Calculations on the SrCu2Si2(100) surface in I4/mmm (8.3 Å thick layer) with DFT-PBEsol yield a surface energy σ of 1.25 J m⁻².
Calculations on the Co3Pt4Cu(110) surface in P4/mmm (7.6 Å thick layer) with DFT-HSE06 (remark: doubtful: the cells may be in different spin or electronic states, so their differences needn't come from the stated change) yield a magnetic moment per atom of 1.07 μB/atom.
Calculations on a neutral vacant O site (VO) in Fr5PtPoO2 in P4/mmm (supercell size: 36 atoms) with OFR2 (remark: doubtful: the average over energy may be far from the value at the Fermi level itself, and can even change the other way) yield a DOS near EF (about ±0.4 eV) of 0.525 states/eV per atom.
With DFT-HSE06, we obtain for a neutral vacant B site (VB) in B4PAsSb2 in I-42m (32-atom cell, μi = μi(pure element)) (remark: doubtful: it includes the strain energy of another functional's geometry) a formation enthalpy of 1.78 eV.
Calculations on In3Al2N3P2 in Cm with PET-MAD-S 1.6 (machine-learned potential) yield a Voigt–Reuss–Hill shear modulus of 54.30 GPa, a Hill Young's modulus EH of 140.4 GPa, an isotropic Poisson ratio (VRH) of 0.293, an empirical Vickers hardness estimate of 8.199 GPa, a polycrystalline longitudinal sound velocity of 6.090 km s⁻¹ and a transverse sound velocity vt of the polycrystalline aggregate of 3.294 km s⁻¹.
Calculations on a neutral Ga-on-Ag antisite defect (GaAg) in CaAg3Ga2 in P6/mmm (supercell size: 36 atoms) with DFT-r2SCAN yield a DOS near EF (about ±0.4 eV) of 0.372 states/eV per atom.
With DFT-r2SCAN, we obtain for the gallium monophosphide(100) surface in P4_2/mnm (13.3 Å thick layer) an IP of 5.61 eV. As measured, GaP (F-43m) has an ionisation energy of 5.65 eV ((100) face, cleaned and annealed surface, UV photoemission).
Calculations on a neutral native Sb interstitial (Sb_{i}) in InGaAsSb in I2_12_12_1 (supercell size: 32 atoms) with DFT-HSE06 yield a calculated energy gap between occupied and unoccupied states of 0.000 eV.
With DFT-PBEsol, we obtain for the (010) surface of KGa in Pnma (8.9 Å film) an electron work function of 2.02 eV.
With mBJ, we obtain for Sn substituting for Sb (SnSb) in ordered AlAs0.6Sb0.4 in Cm (on 1 of 6 sublattice sites) (remark: doubtful: the moment doesn't fit the electron count, so bands are partly filled on this k-mesh) a net μ_spin per cell of 0.667 μ_B and a maximum site-projected spin moment of 0.144 μ_B.
Calculations on Heusler Co2FeGe with OFR2 yield a magnetic moment per atom of 1.45 μB/atom. As measured, Co2FeGe (Fm-3m) has a saturation moment per atom of 1.385 μB (full-Heusler).
With DFT-HSE06, we obtain for P substituting for Se (PSe) in Cu2CdSnS2Se2 in Fmm2 (on 1 of 8 sublattice sites) a substitution energy E_sub of 1.55 eV.
Calculations on Mg4MnSTe4 in I-4 with DFT-PBEsol yield a maximum site-projected spin moment of 4.281 μ_B.
With DFT-r2SCAN, we obtain for Al substituting for Ga (site 1 of 3) in InGa5P6 in Pmm2 (10% Al) a calculated maximum bandgap in the neighbourhood of the Fermi energy of 1.732 eV and a calculated energy gap between occupied and unoccupied states of 1.732 eV.
Calculations on the Hf5MoFe4(110) surface in P4/mmm (6.6 Å thick layer) with DFT-HSE06 (remark: doubtful: it includes the strain energy of another functional's geometry) yield a surface energy σ of 1.67 J m⁻².
With DFT-HSE06, we obtain for Ta substituting for Hf in Y2HfN3 in P-3m1 (1 in 4) a DOS near EF (about ±0.4 eV) of 0.185 states/eV per atom.
With DFT-PBEsol, we obtain for Ti4Co3IrAs4 in P-43m a K0 of 181 GPa.
Calculations on Zr substituting for Ir (ZrIr) in A15 Ti3Ir in Pm-3n (on 1 of 8 sublattice sites) with DFT-PBEsol yield a DOS near EF (about ±0.4 eV) of 1.327 states/eV per atom.
Calculations on the TaMn2Si(110) surface in Fm-3m (8.2 Å thick layer) with DFT-HSE06 (remark: doubtful) yield an electron work function of 4.58 eV.
With DFT-HSE06, we obtain for a neutral vacant Te site (VTe) in RbTe in Pbam (in the tellurium-rich limit, using a cell of 32 atoms) (remark: doubtful: it includes the strain energy of another functional's geometry) a formation enthalpy of 1.03 eV.
With DFT-PBEsol, we obtain for Fe3Co2Ni2 in R3m a magnetic moment per atom of 1.65 μB/atom.
With HSEsol, we obtain for the (100) surface of Ti2NiAl in I4/mmm (4.1 Å film) a calculated E_gap of 0.00 eV.
With DFT-HSE06, we obtain for the SrCo2GeP(100) surface in I4mm (5.7 Å thick layer) an electron work function of 3.69 eV.
With WC, we obtain for the Mg7In2Ga2(100) surface in C2/m (3.4 Å thick layer) a DOS near EF (about ±0.2 eV) of 0.598 states/eV per atom.
Calculations on Y substituting for Sc (YSc) (site 1 of 4) in ordered Sc0.875In0.125N in P4/mmm (7.14% Y substitution) with DFT-r2SCAN yield a calculated maximum bandgap in the neighbourhood of the Fermi energy of 0.474 eV and a calculated energy gap between occupied and unoccupied states of 0.474 eV.
Calculations on Ba2Ir2SO3 in Pm with MACE-MPA-0 (machine-learned potential) (remark: doubtful: the cell and its end members may not have kept one structure) yield an energy relative to the composition-weighted average of BaIrO2 and BaIrS2 in their Cmcm forms of 56.77 meV per atom.
Calculations on the CaNiSi3(100) surface in I4mm (8.1 Å thick layer) with BEEF-vdW (remark: doubtful: it includes the strain energy of another functional's geometry) yield a surface energy σ of 0.99 J m⁻².
With DFT (LDA), we obtain for the (110) surface of NaGaO2 in I-42d (7.3 Å film) (remark: doubtful: it includes the strain energy of another functional's geometry) a surface energy σ of 1.26 J m⁻².
Calculations on Ba2Sc2Au2Te3Se3 in Pm with DFT-HSE06 yield an average distance from Te to its 3 nearest neighbors of 2.939 Å and an average distance from Se to its 3 nearest neighbors of 2.710 Å.
With v2-sregTM, we obtain for a neutral vacant Ir site (VIr) (site 3 of 3) in Ir5Rh3 in Cmmm (supercell size: 32 atoms) a DOS near EF (about ±0.4 eV) of 1.097 states/eV per atom.
With DFT-PBEsol, we obtain for the scandium monogermanide(001) surface in I4_1/amd (10.0 Å thick layer) an electron work function of 2.88 eV.
Calculations on NbW4S10 in Cm with DFT-r2SCAN yield a DOS near EF (about ±0.4 eV) of 0.222 states/eV per atom.